[PBE] Co4RuSi10 (I4/mmm), -1% equibiaxial strain in (001): near-Fermi-level density of states (DOS, window half-width ≈ 0.4 eV) = 0.397 states/eV per atom, elastic strain energy = 1.316 meV atom⁻¹, average in-plane stress (σxx + σyy)/2 (tensile > 0) = -1.539 GPa
[PET-OMat-S (machine-learned potential)] Sn2NiCu3Ag2 (Pm), -1.2% equibiaxial strain in (001): cell volume per atom = 15.8 Å^3/atom
[r2SCAN+D4] bismuth oxybromide (BiOBr) (Pnma): average high-frequency dielectric constant = 5.745, static refractive index n(0) averaged over directions = 2.397 [measured: BiOBr (layered BiOBr, P4/nmm): refractive index 2.2 (nanostructure, at 1550 nm, in the basal plane, spectral ellipsometry)]
[SCAN] monoclinic sodium yttrium chloride (P21/c) (remark: doubtful: it includes the strain energy of another functional's geometry): formation enthalpy = -2.32 eV per atom
[PBE+U] Au4EuSi2 (P42/mmc): largest single-site spin moment (m_max) = 6.710 μB
[PET-OMat-S (machine-learned potential)] CuCo (P3m1), -0.5% equibiaxial strain in (0001): elastic strain energy = 0.672 meV atom⁻¹, average in-plane stress (σxx + σyy)/2 (tensile > 0) = -1.930 GPa
[LDA] TlScS2 (P63/mmc) (remark: doubtful): conduction-band effective mass = 0.84 m_0
[PET-OMAD-S+D3(BJ) (machine-learned potential)] MoWS4 (Cm), -1.2% equibiaxial strain in (100): elastic strain energy = 4.853 meV atom⁻¹, average in-plane stress (σxx + σyy)/2 (tensile > 0) = -4.034 GPa
[PBE] CdNb (Pmma): near-Fermi-level density of states (DOS, window half-width ≈ 0.2 eV) = 0.810 states/eV per atom, average Fermi velocity = 3.644 10⁵ m/s
[PBE+U] TlVOF3 (P21): largest single-site spin moment (m_max) = 1.070 μB
[PBEsol] Cd3MgSn2O8 (Pm), +2% biaxial strain in the (100) plane: cell volume per atom = 12.6 Å^3/atom
[PBEsol] Sc4InN5 (C2/m), -1.5% uniaxial strain along [010]: cell volume per atom = 11.3 Å^3/atom
[vdW-DF-C09] Zn2AsI (R3m): Debye temperature ΘD from the average sound velocity = 186.3 K
[rev-vdW-DF2] Ni8GeSi3 (Imm2): near-Fermi-level density of states (DOS, window half-width ≈ 0.4 eV) = 0.506 states/eV per atom
[r²SCAN] AlBiLa2O6 (P-6m2), same cell size and shape as La2YAlO6: mean nearest-neighbor separation = 2.121 angstrom, average of the 5 shortest interatomic distances from the Bi site = 2.242 angstrom
[HSE06@PBE] InGa3O6 (Cm), at 2.5 GPa: calculated E_gap = 3.44 eV [measured: (In0.25Ga0.75)2O3 (alloy): band gap 4.55 eV (PLD film)]
[PBE] VTa2MoO8 (Cm), -0.5% equibiaxial strain in (001): near-Fermi-level density of states (DOS, window half-width ≈ 0.4 eV) = 0.295 states/eV per atom, spin polarization near the Fermi level = 3.49 %, largest single-site spin moment (m_max) = 1.530 μB, elastic strain energy = 0.383 meV atom⁻¹, average in-plane stress (σxx + σyy)/2 (tensile > 0) = -1.232 GPa
[PBEsol] MoCrO6 (P4/mmm), same cell size and shape as WMoO6: calculated E_gap = 0.00 eV
[r²SCAN] LiSbSe2 (I41/amd), +1.5% biaxial strain in (100), no Poisson relaxation: mean nearest-neighbor separation = 2.829 angstrom, shortest Se nearest-neighbour distance = 2.829 angstrom, maximum first-shell bond length around selenium = 2.977 angstrom
[r2SCAN+rVV10] SnTiCa2O6 (P4/mmm) (remark: doubtful): conduction-band effective mass = 0.70 m_0
[PET-OMAD-S+D3(BJ) (machine-learned potential)] Zn4CdMg3O8 (Pm), at 3 GPa: cell volume per atom = 11.8 Å^3/atom
[MACE-MPA-0 (machine-learned potential)] MgCdSSe (P3m1): minimum optical phonon frequency ω_min at the Γ point (imaginary modes negative) = 58.99 1/cm
[PBE] Sn4SiGe3 (P3m1), +1.5% equibiaxial strain in (0001): cell volume per atom = 30.3 Å^3/atom
[PBEsol] 2H-gallium arsenide: G_VRH = 42.61 GPa, polycrystalline Young's modulus (Hill) = 106.1 GPa, elastic stiffness c11 = 132.3 GPa, elastic stiffness c12 = 44.88 GPa, elastic stiffness c13 = 29.07 GPa [measured: GaAs (F-43m): shear modulus 48.7 GPa, Young's modulus 124 GPa]